DFT results

Formula; Space group; System; Functional; Result; measured
rhombohedral Bi1 Sb3 Te6; R3m; -1.5% isotropic strain within the (0001) plane; PBE+D3(BJ); "cell length a 4.239 Å; c-axis lattice parameter 60.71 Å; density ρ 7.066 g/cc; avg. NN distance r_NN 3.035 Å; d_min(Bi–first shell) 3.048 Å; maximum distance from Bi to its first-shell neighbors 3.220 Å"; -
monoclinic NbMo3As4 (niobium molybdenum arsenide); Pm; +1% isotropic strain within the (001) plane; GGA-PBEsol; "cell length a 6.047 Å; lattice parameter b 3.412 Å; c-axis lattice parameter 6.368 Å; density ρ 8.601 g/cc; avg. NN distance r_NN 2.534 Å; d_min(As–first shell) 2.505 Å"; -
monoclinic Y2O3 (yttrium oxide); P21/m; -0.75% isotropic strain within the (010) plane; r²SCAN; "cell length a 9.033 Å; lattice parameter b 3.398 Å; c-axis lattice parameter 9.213 Å; density ρ 5.530 g/cc; avg. NN distance r_NN 2.246 Å; d_min(O–first shell) 2.177 Å"; unstrained Y2O3 (Ia-3): density 5.031 g/cm³ (theoretical density of full-dense solid)
Cu2IrGa; Fm-3m; at 15 GPa; GGA-PBEsol; "cell length a 5.779 Å; density ρ 13.39 g/cc; avg. NN distance r_NN 2.502 Å; d_min(Ir–first shell) 2.502 Å; maximum distance from Ir to its first-shell neighbors 2.502 Å; volumetric change -6.156 %"; -
Hf2TiS6; -; sheet; GGA-PBEsol; "cell length a 3.529 Å; lattice parameter b 18.31 Å; avg. NN distance r_NN 2.467 Å; thickness between the outermost atoms 2.954 Å; d_min(Ti–first shell) 2.421 Å; maximum distance from Ti to its first-shell neighbors 2.441 Å"; -
Mn2CoNi; Pmmm; +1% biaxial strain in the (001) plane; GGA-PBEsol; "cell length a 2.482 Å; lattice parameter b 3.558 Å; c-axis lattice parameter 4.890 Å; density ρ 8.749 g/cc; avg. NN distance r_NN 2.429 Å; d_min(Mn–first shell) 2.412 Å"; -
cubic antiperovskite Mn3ZnC; -; spin-polarized, FM; GGA-PBE; "cell length a 3.871 Å; density ρ 6.935 g/cc; avg. NN distance r_NN 2.096 Å"; Mn3ZnC (Pm-3m): a = 3.93 Å (powder)
trigonal As1 Cd1 Cl1 Hg1; P3m1; -; GGA-PBE; "cell length a 4.542 Å; c-axis lattice parameter 7.096 Å; density ρ 5.545 g/cc; avg. NN distance r_NN 2.637 Å; d_min(Hg–first shell) 2.535 Å; maximum distance from Hg to its first-shell neighbors 2.535 Å"; -
Sr2TiSnO6; Pmm2; at 2.5 GPa; GGA-PBEsol; "cell length a 3.963 Å; lattice parameter b 7.886 Å; c-axis lattice parameter 3.982 Å; density ρ 5.840 g/cc; avg. NN distance r_NN 2.087 Å; d_min(Sn–first shell) 1.982 Å"; -
SrCaTi2O6; P4/mmm; at 8 GPa; GGA-PBEsol; "cell length a 3.824 Å; c-axis lattice parameter 7.644 Å; density ρ 4.744 g/cc; avg. NN distance r_NN 2.063 Å"; -
hexagonal Mo2CoNiP2 (molybdenum cobalt nickel phosphide); P-62m; -; GGA-PBE; "cell length a 5.808 Å; c-axis lattice parameter 7.563 Å; density ρ 8.376 g/cc; avg. NN distance r_NN 2.284 Å; d_min(Co–first shell) 2.191 Å; maximum distance from Co to its first-shell neighbors 2.816 Å"; -
trigonal Ge2 Te5 Ti2; P-3m1; +2% axial strain in the [11-20] direction; rev-vdW-DF2; "cell length a 3.818 Å; c-axis lattice parameter 18.38 Å; density ρ 6.225 g/cc; avg. NN distance r_NN 2.822 Å; maximum distance from Ge to its first-shell neighbors 2.919 Å; ⟨ε_⊥⟩ -0.632 %"; -
Bi1 Sb3 Se4 Te2; -; free-standing 2D crystal; GGA-PBE; "cell length a 4.175 Å; lattice parameter b 7.258 Å; avg. NN distance r_NN 2.854 Å; thickness between the outermost atoms 7.254 Å; d_min(Sb–first shell) 2.712 Å; maximum distance from Sb to its first-shell neighbors 3.143 Å"; -
monoclinic Zr4V4W3Re intermetallic; C2/m; -1% axial strain in the [100] direction; GGA-PBE; "cell length a 9.092 Å; lattice parameter b 5.326 Å; c-axis lattice parameter 9.140 Å; density ρ 10.37 g/cc; avg. NN distance r_NN 2.781 Å; d_min(Re–first shell) 2.629 Å"; -
defect chalcopyrite mercury gallium selenide; -; -0.75% axial strain in the [001] direction; GGA-PBEsol; "cell length a 5.745 Å; c-axis lattice parameter 10.73 Å; density ρ 6.150 g/cc; avg. NN distance r_NN 2.457 Å; d_min(Ga–first shell) 2.423 Å; maximum distance from Ga to its first-shell neighbors 2.428 Å"; unstrained HgGa2Se4 (defect chalcopyrite, I-4): a = 5.715, c = 10.78 Å (298 K), density 6.18 g/cm³
orthorhombic HfZr3O8 (hafnium zirconium oxide); Amm2; pressure: 10 GPa; GGA-PBE; "cell length a 3.567 Å; lattice parameter b 7.132 Å; c-axis lattice parameter 10.26 Å; density ρ 7.381 g/cc; avg. NN distance r_NN 2.072 Å; d_min(O–first shell) 2.063 Å"; -
rhombohedral TiCrN2 (titanium chromium nitride); R-3m; pressure: 1.5 GPa; GGA-PBEsol; "cell length a 2.975 Å; c-axis lattice parameter 13.79 Å; density ρ 6.026 g/cc; avg. NN distance r_NN 2.056 Å; d_min(N–first shell) 2.046 Å; maximum distance from N to its first-shell neighbors 2.088 Å"; -
orthorhombic TaFeSi (tantalum iron silicide); Pnma; -; GGA-PBE; "cell length a 6.182 Å; lattice parameter b 3.741 Å; c-axis lattice parameter 6.964 Å"; a = 6.167 Å (Guinier powder X-ray diffraction, on the paper's own axes)
monoclinic Li7Co3Mn2O12 (lithium cobalt manganese oxide); C2/m; -; PBE+U; "cell length a 4.941 Å; lattice parameter b 8.559 Å; c-axis lattice parameter 9.624 Å; β (conventional cell) 99.90 °"; -
triclinic Br7 Cl1 Ta1 Y1; P1; -; PBE+D3(BJ); "cell length a 6.500 Å; lattice parameter b 6.549 Å; c-axis lattice parameter 7.779 Å; density ρ 4.484 g/cc; avg. NN distance r_NN 2.536 Å; d_min(Cl–first shell) 2.405 Å"; -
trigonal C4 Mo3 Si2 Ti3; P-3m1; -; GGA-PBE; "cell length a 3.066 Å; c-axis lattice parameter 17.61 Å; density ρ 6.203 g/cc; avg. NN distance r_NN 2.208 Å"; -
monoclinic As2 B1 Sc1; Cm; +1.5% isotropic strain within the (001) plane; GGA-PBE; "cell length a 15.64 Å; lattice parameter b 3.498 Å; c-axis lattice parameter 8.192 Å; density ρ 4.774 g/cc; avg. NN distance r_NN 2.249 Å; d_min(Sc–first shell) 2.548 Å"; -
orthorhombic Fe2TiO5 (ferric titanate); Cmc21; +1.5% axial strain in the [100] direction; GGA-PBE; "cell length a 3.794 Å; lattice parameter b 9.945 Å; c-axis lattice parameter 9.934 Å; density ρ 4.245 g/cc; avg. NN distance r_NN 1.934 Å; d_min(Ti–first shell) 1.889 Å"; unstrained Fe2TiO5 (pseudobrookite, Cmcm): density 4.36 g/cm³
tetragonal Ba2TiSnO6 (barium titanium tin oxide); P4/mmm; pressure: 4 GPa; GGA-PBEsol; "cell length a 5.689 Å; c-axis lattice parameter 4.041 Å; density ρ 6.822 g/cc; avg. NN distance r_NN 2.153 Å"; -
rhombohedral V2WNb2C5 (vanadium tungsten niobium carbide); R-3m; -; GGA-PBEsol; "cell length a 3.050 Å; c-axis lattice parameter 37.13 Å; density ρ 8.850 g/cc; avg. NN distance r_NN 2.137 Å"; -
Ba2ZrTiO6; P4/mmm; +0.8% uniaxial strain along [001]; GGA-PBEsol; "cell length a 4.092 Å; c-axis lattice parameter 8.194 Å; density ρ 6.168 g/cc; avg. NN distance r_NN 2.175 Å; d_min(Zr–first shell) 2.046 Å; maximum distance from Zr to its first-shell neighbors 2.146 Å"; -
orthorhombic O4 Sn1 Te1; Cmmm; -; GGA-PBEsol; "cell length a 6.967 Å; lattice parameter b 6.982 Å; c-axis lattice parameter 3.307 Å; density ρ 6.407 g/cc; avg. NN distance r_NN 2.100 Å"; -
FeAl2O4; Fd-3m; -; GGA-PBEsol; "cell length a 8.128 Å; density ρ 4.299 g/cc; avg. NN distance r_NN 1.927 Å; d_min(Fe–first shell) 1.966 Å; maximum distance from Fe to its first-shell neighbors 1.966 Å"; a = 8.15 Å (hercynite, spinel, 298 K, X-ray diffraction), density 4.256 g/cm³ (spinel, X-ray)
cubic MnZn intermetallic; Pm-3m; -; GGA-PBEsol; "cell length a 2.940 Å; density ρ 7.858 g/cc; avg. NN distance r_NN 2.547 Å; d_min(Zn–first shell) 2.547 Å; maximum distance from Zn to its first-shell neighbors 2.547 Å"; a = 3.07 Å (diffraction)
WO3; P-421m; -; r²SCAN; "cell length a 7.564 Å; c-axis lattice parameter 3.899 Å; density ρ 6.904 g/cc; avg. NN distance r_NN 1.783 Å; d_min(W–first shell) 1.759 Å; maximum distance from W to its first-shell neighbors 2.149 Å"; WO3 (P21/c): density 7.16 g/cm³ (specific gravity)
In2AlN3; Cmc21; -; GGA-PBE; "cell length a 3.402 Å; lattice parameter b 17.90 Å; c-axis lattice parameter 5.514 Å; density ρ 5.907 g/cc; avg. NN distance r_NN 2.038 Å; d_min(In–first shell) 2.141 Å"; -
monoclinic B2 N1 P1; C2/m; -; PBE+D3(BJ); "cell length a 14.28 Å; lattice parameter b 2.821 Å; c-axis lattice parameter 5.035 Å; density ρ 2.305 g/cc; avg. NN distance r_NN 1.558 Å; β (conventional cell) 108.9 °"; -